DFT results

Pb2SnS3 in Amm2
functional: r2SCAN+rVV10
a-axis length: 12.57 Å
b-axis length: 4.113 Å
c: 11.69 Å
crystallographic density D$_x$: 6.918 g/cc
nearest-neighbor distance averaged over all atoms: 2.652 Å
shortest Sn–X distance (X in the first shell): 2.532 Å

Ti$_4$CoAl$_3$ in Cm, (001) in-plane biaxial strain of +0.5%
functional: DFT (r2SCAN)
a-axis length: 10.58 Å
b-axis length: 3.038 Å
c: 9.083 Å
crystallographic density D$_x$: 4.461 g/cc
nearest-neighbor distance averaged over all atoms: 2.615 Å
shortest Al–X distance (X in the first shell): 2.551 Å

CF$_5$NS$_2$ in P$\bar{1}$, (100) in-plane biaxial strain of +1%
functional: HSE06+D3
a-axis length: 4.813 Å
b-axis length: 7.399 Å
c: 8.022 Å
crystallographic density D$_x$: 2.167 g/cc
nearest-neighbor distance averaged over all atoms: 1.492 Å
shortest C–X distance (X in the first shell): 1.216 Å
experiment: CF5NS2 (P-1): a = 4.851, b = 7.407, c = 7.946 Å (single crystal, low-temperature single-crystal X-ray diffraction, on the paper's own axes)

C$_{28}$H$_{30}$O$_2$S$_2$ in P$\bar{1}$, P = 2 GPa
functional: r2SCAN+D3(BJ)
a-axis length: 4.709 Å
b-axis length: 7.559 Å
c: 14.56 Å
crystallographic density D$_x$: 1.504 g/cc
nearest-neighbor distance averaged over all atoms: 1.165 Å
shortest C–X distance (X in the first shell): 1.079 Å
experiment: C28H30O2S2 (P-1): a = 5.118, b = 7.873, c = 15.815 Å (single crystal, 293 K, single-crystal X-ray diffraction, on the paper's own axes)

Lu2Br5 in P21/m, +3% uniaxial strain along [010]
functional: r2SCAN+D3(BJ)
a-axis length: 7.861 Å
b-axis length: 3.920 Å
c: 12.88 Å
crystallographic density D$_x$: 6.270 g/cc
nearest-neighbor distance averaged over all atoms: 2.822 Å
shortest Lu–X distance (X in the first shell): 2.771 Å

FeSeO in P21/c, at 15 GPa
functional: hybrid DFT (HSE06)
a-axis length: 5.196 Å
b-axis length: 5.092 Å
c: 5.210 Å
crystallographic density D$_x$: 7.491 g/cc
nearest-neighbor distance averaged over all atoms: 1.884 Å
shortest O–X distance (X in the first shell): 1.831 Å

Hf5Pd3 in P4/mmm
functional: DFT (r2SCAN)
a-axis length: 3.261 Å
c: 14.28 Å
crystallographic density D$_x$: 13.25 g/cc
nearest-neighbor distance averaged over all atoms: 2.865 Å

Ti$_2$Ni$_3$Si$_4$ in P$\bar{3}$m1
functional: DFT (r2SCAN)
a-axis length: 3.804 Å
c: 10.08 Å
crystallographic density D$_x$: 5.051 g/cc
nearest-neighbor distance averaged over all atoms: 2.318 Å